formula, symmetry, system, theory, remark, result, experiment
HgMnSeTe, P3m1, -, DFT-PBEsol, -, crystal density 6.588 g/cc; average distance from each atom to its closest neighbor 2.626 Å; unit-cell parameter a 4.367 Å; c lattice constant 7.052 Å; mean distance between the manganese site and the 4 closest atoms 2.606 Å, -
cubic Fe3O4, -, -, DFT-PBE, not the ground state, crystal density 4.963 g/cc; average distance from each atom to its closest neighbor 1.978 Å; unit-cell parameter a 8.526 Å; average distance from the Fe site to its first coordination shell 2.044 Å, "density 5.2 g/cm³ (293 K), a = 8.396 Å (inverse spinel)"
Sn3SiSe8, Immm, -, DFT-PBE, -, crystal density 5.162 g/cc; average distance from each atom to its closest neighbor 2.580 Å; unit-cell parameter a 7.792 Å; lattice constant b 9.146 Å; c lattice constant 9.172 Å, -
YPtCu4, F-43m, -, DFT (LDA), -, crystal density 10.95 g/cc; average distance from each atom to its closest neighbor 2.563 Å; unit-cell parameter a 6.886 Å; mean distance between the yttrium site and the 16 closest atoms 2.888 Å, -
B2 RuAl, -, -, DFT-PBEsol, -, crystal density 8.066 g/cc; average distance from each atom to its closest neighbor 2.577 Å; unit-cell parameter a 2.976 Å; mean distance between the ruthenium site and the 8 closest atoms 2.577 Å, "density 7.95 g/cm³ (B2), a = 2.992 Å (diffraction)"
TaNbV2O8, P-1, "collinear AFM, moments changing sign from one (001) plane to the next", DFT-PBE, -, crystal density 6.208 g/cc; average distance from each atom to its closest neighbor 1.996 Å, -
InB3N3Sb, Pmm2, -, PBE+D3(BJ), -, crystal density 3.312 g/cc; average distance from each atom to its closest neighbor 1.599 Å; unit-cell parameter a 2.641 Å; lattice constant b 6.787 Å; c lattice constant 8.701 Å; average distance from the In site to its first coordination shell 2.250 Å, -
Ga2AlAs3, P3m1, -, DFT-PBE, -, crystal density 4.574 g/cc; average distance from each atom to its closest neighbor 2.484 Å; unit-cell parameter a 4.062 Å; c lattice constant 9.940 Å; mean distance between the gallium site and the 4 closest atoms 2.489 Å, -
Sr2ZrPbO6, P4/mmm, -, DFT-PBE, -, crystal density 6.327 g/cc; average distance from each atom to its closest neighbor 2.260 Å; unit-cell parameter a 5.946 Å; c lattice constant 4.228 Å; mean distance between the strontium site and the 12 closest atoms 2.979 Å, -
Au4InGe, P-6m2, -, DFT-PBE, -, crystal density 14.01 g/cc; average distance from each atom to its closest neighbor 2.809 Å; unit-cell parameter a 4.818 Å; c lattice constant 5.749 Å; average distance from the Au site to its first coordination shell 2.979 Å, -
TiReSe4, P-6m2, -, rev-vdW-DF2, -, crystal density 7.220 g/cc; average distance from each atom to its closest neighbor 2.546 Å; unit-cell parameter a 3.429 Å; c lattice constant 12.42 Å; mean distance between the titanium site and the 6 closest atoms 2.561 Å, -
Ba2YCo4O8, Cmmm, -, DFT-PBE, -, crystal density 6.006 g/cc; average distance from each atom to its closest neighbor 2.043 Å; unit-cell parameter a 3.800 Å; lattice constant b 26.42 Å; c lattice constant 4.006 Å; mean distance between the cobalt site and the 4 closest atoms 1.925 Å, -
TaWC2, R-3m, -, DFT-PBEsol, -, crystal density 15.22 g/cc; average distance from each atom to its closest neighbor 2.192 Å; unit-cell parameter a 3.110 Å; c lattice constant 15.19 Å; mean distance between the tungsten site and the 6 closest atoms 2.186 Å, -
RuCo2TiSi4, R-3m, -, DFT-PBE, -, crystal density 6.197 g/cc; average distance from each atom to its closest neighbor 2.389 Å; unit-cell parameter a 3.860 Å; c lattice constant 23.62 Å; mean distance between the titanium site and the 8 closest atoms 2.680 Å, -
WTiS3Se, P3m1, -, rev-vdW-DF2, -, crystal density 5.944 g/cc; average distance from each atom to its closest neighbor 2.443 Å; unit-cell parameter a 3.315 Å; c lattice constant 11.94 Å; mean distance between the titanium site and the 6 closest atoms 2.408 Å, -
Sc4In2SbAs, P4/mmm, -, DFT-PBEsol, -, crystal density 5.967 g/cc; average distance from each atom to its closest neighbor 2.995 Å; unit-cell parameter a 5.119 Å; c lattice constant 6.438 Å; mean distance between the scandium site and the 13 closest atoms 3.192 Å, -
Nb3MoSe6Te2, Pm, -, rev-vdW-DF2, -, crystal density 6.658 g/cc; average distance from each atom to its closest neighbor 2.610 Å; unit-cell parameter a 6.017 Å; lattice constant b 3.467 Å; c lattice constant 13.19 Å; conventional-cell β 90.36 °, -
AlPtCu2, P2/m, -, DFT-PBE, -, crystal density 10.69 g/cc; average distance from each atom to its closest neighbor 2.607 Å; unit-cell parameter a 4.389 Å; lattice constant b 2.814 Å; c lattice constant 4.592 Å; conventional-cell β 107.0 °, -
Ga2InN3, R3, -, DFT-r2SCAN, -, crystal density 6.423 g/cc; average distance from each atom to its closest neighbor 1.980 Å; unit-cell parameter a 5.732 Å; c lattice constant 16.15 Å; mean distance between the indium site and the 4 closest atoms 2.124 Å, -
Ag3Pd3AuSb, Pmmm, -, DFT-PBEsol, -, crystal density 12.24 g/cc; average distance from each atom to its closest neighbor 2.787 Å; unit-cell parameter a 3.876 Å; lattice constant b 4.133 Å; c lattice constant 8.146 Å; average distance from the Pd site to its first coordination shell 2.844 Å, -
MoIr, Pm-3m, -, DFT-r2SCAN, -, crystal density 15.62 g/cc; average distance from each atom to its closest neighbor 2.710 Å; unit-cell parameter a 3.129 Å; shortest distance between iridium and a neighbouring atom 2.710 Å, -
Pb3SnRu2O9, P4/mmm, -, DFT-PBEsol, -, crystal density 9.511 g/cc; average distance from each atom to its closest neighbor 2.133 Å; unit-cell parameter a 3.983 Å; c lattice constant 11.96 Å; mean distance between the ruthenium site and the 6 closest atoms 1.978 Å, -
bcc Fe, -, -, DFT-PBEsol, -, crystal density 8.569 g/cc; average distance from each atom to its closest neighbor 2.413 Å; unit-cell parameter a 2.787 Å; mean distance between the iron site and the 8 closest atoms 2.413 Å, "density 7.9 g/cm³ (α bcc), a = 2.866 Å (bcc, 293 K, high-purity iron)"
beta-NaFeO2-type ZnGeN2, -, -, DFT-PBEsol, -, crystal density 6.085 g/cc; average distance from each atom to its closest neighbor 1.899 Å; unit-cell parameter a 5.447 Å; lattice constant b 6.412 Å; c lattice constant 5.189 Å; shortest distance between zinc and a neighbouring atom 2.020 Å, "a = 6.44, b = 5.467, c = 5.191 Å (ordered orthorhombic, wurtzite-derived, Pna21 setting, x-ray diffraction, on the paper's own axes)"